Simulation summary

According to DFT-HSE06, TiNb2MoO10 in #4 has a computed minimum vertical gap between the valence and conduction bands of 3.51 eV.
According to a learned potential, on slabs that it relaxed and DFT didn't, CsNb6P3S6 in #189 has an average surface energy of the equilibrium crystal shape from slabs relaxed with a machine-learned potential rather than DFT of 0.69 J/m2, a fractional contribution of the dominant facet family to the Wulff surface area, using MLFF-relaxed rather than DFT-relaxed slabs of 59 %, a flatness of the equilibrium crystal shape from slabs relaxed with a machine-learning potential rather than DFT of 3.57, a Wulff shape elongation (MLIP-relaxed slabs, no DFT relaxation) of 1 and a Wulff shape sphericity (MLIP-relaxed slabs, no DFT relaxation) of 0.73.
According to r2SCAN, with a core hole, HfB2O5 in #14 (element: Hf) has a mean Hf 4f7/2 core-level binding energy from core-hole calculations of 15.04 eV and a site-to-site spread in Hf 4f7/2 binding energy (max − min) of 0.00 eV.
According to r2SCAN+rVV10, cubic Rb2Se has a volume of 42.3 Å3/atom. Measurements on it find a volume of 42.97 Å³/atom (diffraction).
According to DFT-r2SCAN, SrLaO2(O2) in #8 has a volume of 16.6 Å3/atom.
According to r2SCAN+U, Ni6Ga2O9 in R-3 has a density ρ of 6.50 g cm⁻³.
At the DFT-r2SCAN level, Ta21O25 in #65 shows a volume of 13.8 Å3/atom.
According to r2SCAN+rVV10, the (13-41) surface of In7Te10 in R32 (remark: perhaps lowered by a distortion) has a surface energy per unit area of 0.42 J/m2.
At the DFT-r2SCAN level, Li4Mg4Ge3Se12 in #7 shows a volume of 24.9 Å3/atom.
At the DFT-r2SCAN level, RbAu5 in #191 shows a bulk modulus B_0 of 86 GPa.
At the DFT-HSE06 level, Sb2Te3 in #12 shows a computed band gap of 0.39 eV. In experiments on Sb2Te3 (phase not stated), the band gap is 0.3 eV (thermal gap, slowly crystallized samples; zero gap also reported).
At the DFT-r2SCAN level, the (100) face of Pb3O4 in #135 shows a surface energy per unit area of 0.32 J/m2.
At the r2SCAN+rVV10 level, Ta28HgTe4Se4 in I4/mmm shows a G of 44 GPa and a Young's modulus of elasticity of 112 GPa.
According to DFT-r2SCAN, KMoO3F in #11 has an enthalpy of formation of -2.42 eV per atom.
According to DFT-r2SCAN, the (111) face of Ti2FeCo3Ga2 in #224 has a surface energy per unit area of 2.54 J/m2.
At the DFT-r2SCAN level, the (10-14) face of Ta36InSi17C18 in #160 shows a surface energy per unit area of 2.45 J/m2.